Computed values

1. cubic V-Cr compound VCr$_7$ (space group Pm$\bar{3}$, No. 200): HSE06 volume 11 Å³/atom
2. TaPtSi (space group P63mc): optB88-vdW volume 16 Å³/atom
3. tetragonal GeLi$_2$Te$_4$Zn (space group I$\bar{4}$2m, No. 121): PBEsol volume 29 Å³/atom
4. monoclinic Ba$_2$Cu$_2$HfSSe$_4$ (space group Cm, No. 8): r2SCAN volume 25 Å³/atom
5. NaCl-type SSr: PET-OMat-S+D3(BJ) (machine-learned potential) volume 27 Å³/atom [expt.: volume = 27.14 Å³/atom (diffraction)]
6. CO$_2$ phase I, under 6 GPa pressure: HSE06+D3 volume 11 Å³/atom [expt.: CO2 (Pa-3) at ambient pressure: volume = 14.82 Å³/atom (150 K, diffraction)]
7. rhombohedral Ti$_6$ZrMoC$_4$ (titanium zirconium molybdenum carbide) (space group R3m, No. 160): r2SCAN volume 14 Å³/atom
8. orthorhombic Mn-Ga compound Mn$_5$Ga (space group Cmmm, No. 65): N12 volume 11 Å³/atom
9. orthorhombic SiSn (space group Pmma, No. 51), under 4 GPa pressure: r2SCAN volume 25 Å³/atom
10. Mn$_3$NPt antiperovskite: revTPSS (remark: not the ground state) volume 12 Å³/atom [expt.: volume = 12.53 Å³/atom (diffraction)]
11. tetragonal In$_3$Ga$_2$Al$_2$Sb$_7$ (indium gallium aluminum antimonide) (space group I$\bar{4}$m2, No. 119): HISS volume 31 Å³/atom
12. Ba4SiGeS4Se4 (space group Pm), -0.75% uniaxial strain along [010]: PBEsol volume 28 Å³/atom
13. monoclinic GeMg$_2$N$_4$Sn (space group Pc, No. 7): r2SCAN volume 13 Å³/atom
14. Sn3Si7 (space group I-4m2), at 1.5 GPa: PBEsol volume 23 Å³/atom
15. InAlSe3 (space group Cc): rMS-RPBEl volume 29 Å³/atom
16. monoclinic PbSi$_5$ (lead silicide) (space group C2/m, No. 12): HSE06 volume 23 Å³/atom
17. tetragonal Ni-Ag-Cu compound NiAgCu$_2$ (space group I$\bar{4}$m2, No. 119): HISS volume 13 Å³/atom
18. orthorhombic SeSiZr$_3$ (space group Cmcm, No. 63): r2SCAN volume 21 Å³/atom
19. Pt6AuBi (space group Fm-3m): SCAN volume 16 Å³/atom
20. hexagonal AsGeLa$_2$Pd$_2$ (space group P$\bar{6}$m2, No. 187): r2SCAN volume 23 Å³/atom
21. Pb3ZnSTe3 (space group R3m): PBE0 (remark: doubtful: this method may have relaxed the cell to another structure than the given one) volume 31 Å³/atom
22. monoclinic Zn-Ga-Al compound Zn$_2$GaAl (space group C2/m, No. 12), under 8 GPa pressure: MACE-MPA-0 (machine-learned potential) volume 15 Å³/atom
23. orthorhombic AlAsGaSb (space group Pmc2$_1$, No. 26): PBEsol volume 26 Å³/atom
24. BaSrHf2O6 (space group R3): r2SCAN volume 15 Å³/atom